Computed values

| compound | symmetry | case | method | calculated band gap [eV] | experiment |
|---|---|---|---|---|---|
| Ni2Cu2Al3 | I4mm, #107 | -2.4% isotropic strain within the (001) plane | HSE06 | 0.0 | - |
| Ta4Mo3 | C2/m | -1% biaxial strain in the (001) plane | PBEsol | 0.0 | - |
| Cd3HgSSe3 | Pm, #6 | - | PBEsol | 0.2 | - |
| SnGeS3 | P-31m, #162 | same cell size and shape as SnGeSe3 | LDA | 0.0 | unstrained SnGeS3 (monoclinic): band gap 2.23 eV |
| C12H12Se4 | C2/m, #12 | at 4.5 GPa | HSEsol | 1.9 | - |
| Pb2HgSSe2 | Cmc2_1, #36 | - | HSE06 | 0.8 | - |
| MgInFeCl6 | P312 | - | PBEsol | 0.0 | - |
| ordered In0.75Ga0.25P | Amm2, #38 | +0.75% isotropic strain within the (001) plane | HSE06@PBE | 1.2 | In0.75Ga0.25P (P63mc): band gap 1.6 eV (nanostructure, 10 K, photoluminescence assigned to band-to-band emission) |